Computed values

According to AM05, CaPdH2 (space group R-3m) has a calculated VBM–CBM gap of 0.4 eV.
At the HSE level, AlCo₃GaSr (space group P6₃/mmc) shows a net spin moment of 0.8 μB per atom.
According to PBEsol+DMFT, AlB2-type B₂Ti has a maximum dynamically screened moment of a d shell in the paramagnetic state of 0.000 μ_B, a max. instantaneous d moment of 1.552 μ_B and a quasiparticle mass renormalization of 1.085.
At the r²SCAN level, Ag₂BeI₄ (space group I4̄2m) (remark: without LO-TO splitting) shows a top zone-centre optical mode of 417 cm⁻¹.
At the r²SCAN level, monoclinic AlNbO₄ (space group C2/m) (-2% biaxial strain in the (001) plane) shows an a-axis length of 11.89 angstrom, a lattice constant b of 3.691 angstrom, a lattice parameter c of 6.558 angstrom, a mass density of 4.449 g/cm³, a mean distance to the closest neighbouring atom of 1.834 angstrom and a minimum distance from O to its nearest neighbors of 1.793 angstrom. Experimentally, AlNbO4 (C2/m) has a = 12.156, b = 3.735, c = 6.489 Å (X-ray powder diffraction, on the paper's own axes).
At the PET-OMat-S (machine-learned potential) level, NbSi₄Ti (space group F222) shows a formation enthalpy of -0.6 eV per atom.
At the HSE level, As₃Ga₃In₃PSb₂ (space group Cm) shows a mh* (harmonic average over directions) of 0.102 m0 and an excess enthalpy over a mechanical mixture of Cm In₃Ga₃Sb₂P₄ and Cm In₃Ga₃Sb₂As₄ of 5.031 meV/atom.
According to SCAN+rVV10, Ga4GeO4 (space group I-4) has an atomic volume of 15 Å³/atom.
According to mBEEF, Rh₉Ta₂Zr (space group P3̄m1) has an average DOS within approximately ±0.4 eV of the Fermi level of 0.545 states/eV per atom and an excess enthalpy over a mechanical mixture of Pm3̄m TaRh₃ and Pm3̄m ZrRh₃ of -7.131 meV/atom.
According to GGA-PBEsol, ordered In₀.₂₅Ga₀.₇₅As (space group Pmm2) has an atomic volume of 24 Å³/atom.
According to HISS, Ti3Mo2 (space group R-3m) (remark: without LO-TO splitting) has a top zone-centre optical mode of 278 cm⁻¹.
According to r²SCAN, Ag2CdI4 (space group I-42m) (+1.2% biaxial strain in the (100) plane) has a static dielectric constant ε0 of 6.